Q: What does DFT-r2SCAN give for AlRuZr₄C₂ (P-6m2, no. 187)?
A: The ΔHf is -0.68 eV per atom.

Task: estimate the DFT-r2SCAN result for Ce2YMn4Sn4 (Immm) (remark: doubtful).
Answer: total magnetic moment per atom 1.20 μB/atom

Q: What does DFT (LDA) give for V5Cr3 (P4/mmm) (+2% uniaxial strain along [110])?
A: The density of electronic states g(E) within roughly 0.2 eV on either side of the Fermi level is 1.107 states/eV per atom.

Q: What does DD-r2SCANH give for germanium(IV) fluoride (C2/c, no. 15) (+3% (010) biaxial strain)?
A: The calculated electronic band gap is 13.27 eV.

Q: What does SCAN give for Ti6CoNi (P-6m2)?
A: The density of electronic states g(E) within roughly 0.2 eV on either side of the Fermi level is 1.360 states/eV per atom.

Measurements on unstrained GeSe (orthorhombic layered, Pnma) find a smallest direct gap of 1.21 eV (300 K, photoreflectance).
Task: estimate the DD-RSH-CAM result for α-germanium monoselenide (Pnma, no. 62) (ε_[010] = -1.5%, uniaxial).
Answer: calculated Eg (direct) 1.213 eV

Q: What does MACE-MPA-0 (machine-learned potential) give for GeSi₃ (P-4m2, no. 115) (in the SnSi₃ lattice)?
A: The bulk modulus is 44 GPa.

Q: What does DFT-HSE06 give for MgIn2HfO6 (R-3) (-1.5% uniaxial strain along [1-100], other dimensions held)?
A: The effective mass of electrons is 0.36 m_0.

Task: estimate the DFT-r2SCAN result for CrCu3Te4 (P-43m).
Answer: ΔHf -0.17 eV per atom

Measurements on unstrained SiO2 (P42/mnm) find an optical gap of 8.75 eV (single crystal, 290 K, optical absorption threshold).
Q: What does TASK give for silicon dioxide (P6₃22, no. 182) (ε_[0001] = -1.6%, uniaxial)?
A: The calculated Eg (direct) is 8.607 eV.

Task: estimate the MACE-MPA-0 (machine-learned potential) result for Sn₂Ga₄FeSc₂ (I4/mmm, no. 139).
Answer: mean atomic volume 19.3 Å^3/atom

Q: What does PET-OMat-S (machine-learned potential) give for Zn₂Ag₅ (P-1, no. 2)?
A: The bulk modulus is 88 GPa.

Q: What does rVV10 give for Ga₂Co₂Se₅ (P-3m1, no. 164)?
A: The second-order elastic constant C44 is 12.35 GPa and the Poisson's ratio from the Hill-averaged bulk and shear moduli is 0.294.

Q: What does DFT-HSE06 give for BiGaPt₂Zr₂ (I-42d, no. 122) (+2% biaxial strain parallel to (110), zero out-of-plane strain)?
A: The calculated Eg (direct) is 1.123 eV, the hole conductivity effective mass (directional harmonic mean) is 0.396 m_0, the total energy per atom referenced to zero strain is 16.09 meV/atom and the ⟨σ∥⟩ (tension positive) is 5.795 GPa.

Q: What does r2SCAN+rVV10 give for Ta4CoW5 (P4/mmm)?
A: The total magnetic moment per atom is 0.20 μB/atom.

Q: What does DFT-r2SCAN give for CoRb₂F₄ (I4/mmm, no. 139) (+2% strain along the [110] axis, no transverse cell relaxation) (remark: doubtful)?
A: The total energy per atom referenced to zero strain is 1.454 meV/atom.

Task: estimate the DFT-r2SCAN result for Co₃CeB₂ (P6/mmm, no. 191) (+1% (0001) biaxial strain).
Answer: lattice strain perpendicular to the (0001) planes -1.149 %

Task: estimate the HSEsol result for Bi₃SnGaZn (Imm2, no. 44) (strained +2.25% in shear between [001] and [100]).
Answer: calculated electronic band gap 0.00 eV

Task: estimate the rSCAN result for FeB-type hafnium monosilicide.
Answer: density of electronic states g(E) within roughly 0.2 eV on either side of the Fermi level 0.209 states/eV per atom

Q: What does DFT-PBEsol give for Y₅Ge₃ (P6₃/mcm, no. 193) (6 GPa)?
A: The mean atomic volume is 22.7 Å^3/atom.

Task: estimate the r2SCAN+D3(BJ) result for GeSn3S6Te2 (P3m1) (+1.12% shear strain between [11-20] and [1-100]) (remark: doubtful: the average over energy may be far from the value at the Fermi level itself, and can even change the other way).
Answer: density of electronic states g(E) within roughly 0.4 eV on either side of the Fermi level 0.235 states/eV per atom

Task: estimate the DFT-HSE06 result for GaNiW₄S₈ (F-43m, no. 216) (remark: doubtful: it includes the strain energy of another functional's geometry).
Answer: ΔHf -0.65 eV per atom

Task: estimate the AM05 result for Al₃In₃P₄As₂ (P3m1, no. 156) (+3% (0001) biaxial strain).
Answer: effective mass of electrons 0.08 m_0

Q: What does DFT-r2SCAN give for AlGa₃Zr₄ (Pmm2, no. 25)?
A: The density of electronic states g(E) within roughly 0.2 eV on either side of the Fermi level is 0.588 states/eV per atom, the G_VRH is 72.20 GPa, the Young's modulus (Voigt–Reuss–Hill average) is 180.1 GPa, the Poisson's ratio from the Hill-averaged bulk and shear moduli is 0.247, the longitudinal acoustic velocity (polycrystalline average) is 5.788 km/s and the transverse sound velocity vt of the polycrystalline aggregate is 3.355 km/s.

Q: What does DFT-r2SCAN give for Ga₅In₃P₇Sb (Pm, no. 6)?
A: The ΔHf is -0.35 eV per atom.

Q: What does MACE-MPA-0+D3(BJ) (machine-learned potential) give for HfCu₂Cs₂Se₄ (P1, no. 1)?
A: The transverse sound velocity vt of the polycrystalline aggregate is 1.340 km/s and the elastic-constant Debye temperature TD is 145.1 K.

In experiments on HfPo (P63/mmc), the volume is 23.95 Å³/atom (diffraction).
Q: What does TM give for HfPo (P6₃/mmc, no. 194)?
A: The mean atomic volume is 24.9 Å^3/atom.

Task: estimate the PET-OMAD-S (machine-learned potential) result for W₃Ta₅ (P4/mmm, no. 123) (ε_[001] = -1.6%, uniaxial).
Answer: mean atomic volume 16.8 Å^3/atom

Task: estimate the DFT-r2SCAN result for YScSe2O6F2 (Pm) (+1.6% biaxial strain in the (010) plane).
Answer: maximum first-shell bond length around yttrium 2.376 Å and lattice strain perpendicular to the (010) planes -0.487 %

Task: estimate the DFT-r2SCAN result for Sn₂SiGe₅C₂ (Cm, no. 8) (+2% (001) biaxial strain).
Answer: mean atomic volume 20.1 Å^3/atom

Q: What does DFT-r2SCAN give for Zn₂CdO₃ (P3m1, no. 156) (+1.5% (10-10) biaxial strain)?
A: The mean atomic volume is 13.4 Å^3/atom.

Q: What does DFT-PBEsol give for Cs₃O₄F (I4/mmm, no. 139)?
A: The ΔHf is -1.30 eV per atom.